(11-20) AlAs4Ga3 surface in P3m1, 4.0 Å slab; HSE06+D3(BJ); computed band gap 2.54 eV [expt.: Ga0.75Al0.25As (alloy, F-43m): band gap 1.81 eV (film, 300 K, direct, reflectivity)]
HfSnO4 in Cmmm; HSE06; computed band gap 3.83 eV
CdTe4Zn3 in P-43m; HSE06@PBE; computed band gap 2.11 eV
pyrite-type ruthenium disulphide in Pa-3; HSE06; computed band gap 1.77 eV [expt.: band gap 1.3 eV]
Ca2MnO6Ti in P4/mmm; LDA+U; computed band gap 0.20 eV
N2TaV in P-6; LAK; computed band gap 0.00 eV
O6Sr2TiZr in P4/mcc; LDA; computed band gap 2.59 eV
MgInAlO4 in R3m, (11-20) surface, 6.6 Å film; PBEsol; computed band gap 1.91 eV
GeC, sheet; SCAN; computed band gap 2.25 eV
BaO6SrTiZr in F-43m; PBE; computed band gap 2.36 eV
CGe10SiSn4 in Pm; r²SCAN; computed band gap 0.00 eV
BiSeCl in Pnma; AM05; computed band gap 1.52 eV
In2GaP2Sb in P3m1, (11-20) surface, 8.5 Å film; HSE06; computed band gap 1.53 eV
ZnO in F-43m, (110) surface, 6.4 Å film; HSE06@PBE; computed band gap 3.00 eV [expt.: bulk ZnO (zinc blende, F-43m): band gap 3.27 eV]
Al3P2As in P3m1, (11-20) surface, 5.9 Å film; PBE+D3(BJ); computed band gap 0.29 eV
Pb3SeSn2Te4 in I4mm; PBE (remark: doubtful: the gap is so narrow that the bands may be crossed or inverted); computed band gap 0.06 eV
AgP2 (silver diphosphide) in P21/c, (001) slab, 18.1 Å slab; PBE; computed band gap 0.25 eV
(111) CdLi surface in Fd-3m, 11.2 Å slab; BLYP; computed band gap 0.00 eV
WSSe in R3m, sheet, 1 layer; GLLB-SC; computed band gap 2.44 eV [expt.: WSSe (R3m): optical gap 1.77 eV (film, 1 layer, 295 K, micro-photoluminescence peak)]
(11-20) CuPt-ordered AlAs2Ga surface in R3m, 14.0 Å slab; PW91; computed band gap 0.82 eV
CoNiPdRuSi8 in Cm; PBEsol; computed band gap 0.00 eV
(11-20) Al2AsP surface in R3m, 3.9 Å slab; PBE0@PBE; computed band gap 3.51 eV
(100) GeSi surface in C2/m, d_slab = 11.9 Å, hydrogen termination; PBE0@PBE; computed band gap 2.24 eV [expt.: Si0.5Ge0.5 (alloy, amorphous): optical gap 1.45 eV (film, hydrogenated a-Si,Ge:H, about 50 at.% Ge, glow discharge, Tauc plot)]
K3NaO8STe in P3m1; HSE03; computed band gap 4.13 eV